DFT results

| compound | space group | method | result | expt. |
|---|---|---|---|---|
| Zn2SiSe4 | I-4, no. 82 | HSE06 | calculated least direct gap 2.77 eV | - |
| Ag2TeS3 | Cc | HSE06 | calculated least direct gap 1.97 eV; calculated band gap with spin-orbit coupling 1.94 eV | - |
| ZnAlSbTe | Pmm2, no. 25 | HSE06 | calculated least direct gap 1.54 eV | - |
| Pb3Ga3TaSi2O14 | P321 | HSE06 | calculated least direct gap 4.59 eV | - |
| Ba3Fe2O6 | P21/c, no. 14 | r²SCAN+U | calculated least direct gap 3.37 eV | - |
| Ca4Bi2O | I4/mmm, no. 139 | HSE06 | calculated least direct gap 1.73 eV; calculated band gap with spin-orbit coupling 0.86 eV | - |
| Cs3Ca2Cl7 | I4/mmm | HSE06 | calculated least direct gap 6.66 eV | - |
| HfVF6 | Fm-3m | HSE06 | calculated least direct gap 4.10 eV; density 4.20 g/cm³ | - |
| BeB2C2 | Pmmn, no. 59 | HSE06 | calculated least direct gap 1.68 eV | - |
| rutile SnO2 | - | HSE06 | calculated least direct gap 2.82 eV; calculated band gap with spin-orbit coupling 2.83 eV | band gap 3.6 eV (bulk), band gap 3.6 eV (300 K, optical) |
| Sr2Ca2P2O | I4/mmm, no. 139 | HSE06 | calculated least direct gap 1.86 eV | - |
| MgCdSeS | P3m1, no. 156 | HSEsol | calculated least direct gap 2.35 eV; calculated band gap with spin-orbit coupling 2.22 eV; density 4.09 g/cm³; energy above competing phases 64 meV/atom | - |
| YBO3 | Cmcm, no. 63 | HSE06 | calculated least direct gap 7.14 eV; calculated band gap with spin-orbit coupling 7.10 eV; density 4.53 g/cm³; energy above competing phases -93 meV/atom | - |
| Na6Ti2O7 | P2/c, no. 13 | HSE06 | calculated least direct gap 5.11 eV | - |
| Ca3P14 | P21/c, no. 14 | HSE06 | calculated least direct gap 2.33 eV | - |
| double perovskite Ca2NiWO6 | - | HSE06 | calculated least direct gap 4.31 eV | - |
| Sr2RuH6 | Fm-3m, no. 225 | HSE06 | calculated least direct gap 3.69 eV | - |
| Cs3PSe4 | Pnma, no. 62 | HSE06 | calculated least direct gap 2.95 eV | - |
| Na2PdSe2 | Cmc21, no. 36 | HSE06+D3 | calculated least direct gap 2.21 eV; density 4.96 g/cm³; energy above competing phases -43 meV/atom | - |
| monoclinic NaNiO2 | - | HSE06 | calculated least direct gap 2.66 eV; density 4.82 g/cm³; energy above competing phases -35 meV/atom | density 4.72 g/cm³ (monoclinic low-temperature form) |
| InGeSe | R-3m, no. 166 | HSE06 | calculated least direct gap 0.75 eV | - |
| Mg4CdO5 | C2/m, no. 12 | HSE06 | calculated least direct gap 4.88 eV | - |
| Sr4GeBr4 | C2/m, no. 12 | HSE06 | calculated least direct gap 0.92 eV | - |
| GeSiO4 | I-4, no. 82 | HSE06 | calculated least direct gap 6.87 eV | - |